| compound | space group | system | functional | remark | result | experimental value |
|---|---|---|---|---|---|---|
| tetragonal BaZnPb2 | I4/mmm, #139 | - | DFT-PBEsol | - | atomic volume 28.6 A^3/atom | - |
| BaMnOsO6 | P-31c | - | DFT-r2SCAN | - | magnetic moment 0.42 Bohr magnetons per atom | - |
| trigonal TaSi3CGe3 | P3m1, #156 | - | DFT-r2SCAN | - | formation energy from the elements 0.18 eV per atom | - |
| tetragonal MnCo2Pt9 | P4/mmm, #123 | - | DFT-HSE06 | - | magnetic moment 0.97 Bohr magnetons per atom | - |
| tetragonal BeMn3Te4 | P-4m2, #115 | uniaxially strained by +2.25% along [110] | DFT-PBEsol | - | atomic volume 27.5 A^3/atom | - |
| RbFeCl3 | Pm-3m | - | PBEsol+SOC | - | largest on-site spin moment 3.298 μ_B; largest single-atom μ_orb (magnitude) 0.248 μ_B | RbFeCl3 (P63/mmc): ordered moment 2 μB (for Fe, 1.6 K, neutron powder diffraction) |
| orthorhombic ordered Sn0.75Ge0.25O2 | Immm, #71 | under biaxial strain of -2.4% in the (001) plane | DFT-PBEsol | - | onset of the high-absorption region (α ≥ 10/μm) 3.706 eV; reflectance R at λ = 589 nm 14.38 %; refractive index at 589 nm 2.221; extinction coefficient k at 589 nm 0.030; refractive index at 193 nm 2.353; extinction coefficient k at 193 nm 0.645 | - |
| tetragonal Au5Mn2Sb | I4/mmm, #139 | - | r2SCAN+rVV10 | - | density of states within about 0.2 eV of the Fermi energy 0.363 states/eV per atom; largest on-site spin moment 4.315 μ_B | - |
| tetragonal PbPd6Bi | P4/mmm, #123 | - | rev-vdW-DF2 | - | formation energy from the elements -0.13 eV per atom | - |
| tetragonal CuSn3O4 | P4mm, #99 | under biaxial strain of -2% in the (001) plane | r2SCAN+rVV10 | - | cell parameter a 3.722 angstrom; unit-cell parameter c 18.29 angstrom; calculated density 6.342 g/cm³; average distance from each atom to its closest neighbor 2.089 angstrom; distance from copper to the closest atom in its first coordination shell 1.902 angstrom; longest Cu–neighbour distance in the first coordination sphere 1.915 angstrom | - |
| trigonal Pt2ZnIn2 | P-3m1, #164 | under an applied pressure of 8 GPa | DFT-HSE06 | - | theoretical energy gap 0.00 eV | - |
| HfSn3S4Se2Te2 | Cm | - | HSE06+D3(BJ) | - | theoretical energy gap 0.00 eV | - |
| InSiTe3 | - | atomically thin sheet | DFT-PBEsol | - | IP 5.23 eV | - |
| cubic Fe3In | Pm-3n, #223 | with the lattice vectors of Fe3Cd | r2SCAN+rVV10 | - | magnetic moment 1.97 Bohr magnetons per atom | - |
| orthorhombic In2Al2PAs3 | Cmm2, #35 | under biaxial strain of +1.5% in the (001) plane | GLLB-SC | - | theoretical energy gap 1.73 eV | - |
| tetragonal Cs2SnCl4I2 | I4/mmm, #139 | - | DFT-r2SCAN | - | calculated density 3.929 g/cm³; average distance from each atom to its closest neighbor 2.859 angstrom; cell parameter a 8.012 angstrom; unit-cell parameter c 10.27 angstrom; average distance from the Cs site to its 12 nearest neighbors 3.898 angstrom | - |
| tetragonal K2MoBr5I | I4mm, #107 | - | DFT-PBEsol | - | density of states within about 0.2 eV of the Fermi energy 0.537 states/eV per atom; spin polarisation of the electronic states near the Fermi level 100 %; largest on-site spin moment 1.599 μ_B | - |
| triclinic Pb4Cd2O4BrCl3 | P1, #1 | - | DFT-HSE06 | - | theoretical energy gap 3.27 eV | - |
| Mg2AgAlTe4 | I-42m | -0.5% biaxial strain in the (100) plane | r2SCAN+rVV10 | - | directionally averaged hole effective mass (harmonic mean) 0.471 mₑ; strain energy 0.223 meV per atom; mean in-plane stress (negative in compression) -0.222 GPa | - |
| β-KrF2 | - | - | r2SCAN+D3(BJ) | - | atomic volume 19.5 A^3/atom | - |
| TaCr6Ge6 | P6/mmm | - | DFT-PBEsol | - | atomic volume 13.3 A^3/atom | - |
| tetragonal HfFeBC | P4/nmm, #129 | - | GAM | not the ground state; doubtful | magnetocrystalline anisotropy per atom (positive favours an easy axis over an easy plane) 0.056 meV per atom; E_MCA/V (easy axis positive) 0.864 MJ/m³; orbital moment m_orb of the most strongly magnetic element 0.045 μ_B | - |
| tetragonal VSe2 | P4_2/mnm, #136 | - | PBEsol+SOC | - | density of states within about 0.2 eV of the Fermi energy 0.863 states/eV per atom; largest on-site spin moment 0.259 μ_B; largest single-atom μ_orb (magnitude) 0.004 μ_B | - |
| trigonal Hf3TeS5 | P31m, #157 | - | mTASK | - | directionally averaged hole effective mass (harmonic mean) 0.459 mₑ | - |
| cubic Fe7Ge | Fm-3m, #225 | - | DFT-r2SCAN | - | density of states within about 0.2 eV of the Fermi energy 0.646 states/eV per atom; spin polarisation of the electronic states near the Fermi level -43.84 %; largest on-site spin moment 2.899 μ_B | - |
| tetragonal SrPbCo4C4 | I422, #97 | - | DFT-PBEsol | - | formation energy from the elements 0.43 eV per atom | - |
| orthorhombic Sc2S3 | Fddd, #70 | under biaxial strain of -1.2% in the (001) plane | DFT-PBEsol | doubtful | electron effective mass m* 0.39 mₑ | - |
| monoclinic ordered Mg0.125Hg0.875O | Cm, #8 | - | LAK | doubtful: it includes the strain energy of another functional's geometry | formation energy from the elements -0.51 eV per atom | - |
| Ir2NiCu2Al5 | Cm | - | PET-OMAD-S (machine-learned potential) | - | atomic volume 14.1 A^3/atom | - |
| orthorhombic LaBiIn2O6 | Pmn2_1, #31 | - | DFT-HSE06 | - | onset of the high-absorption region (α ≥ 10/μm) 4.550 eV; reflectance R at λ = 589 nm 15.91 %; refractive index at 589 nm 2.327; extinction coefficient k at 589 nm 0.000; refractive index at 193 nm 2.568; extinction coefficient k at 193 nm 1.286 | - |
| Gd2Pd6In | P-3m1 | +0.75% uniaxial strain along [0001] | DFT-HSE06 | doubtful | density of states within about 0.2 eV of the Fermi energy 0.278 states/eV per atom | - |
| cubic Sr2ZrTaO6 | Fm-3m, #225 | - | DFT-HSE06 | - | atomic volume 13.6 A^3/atom | - |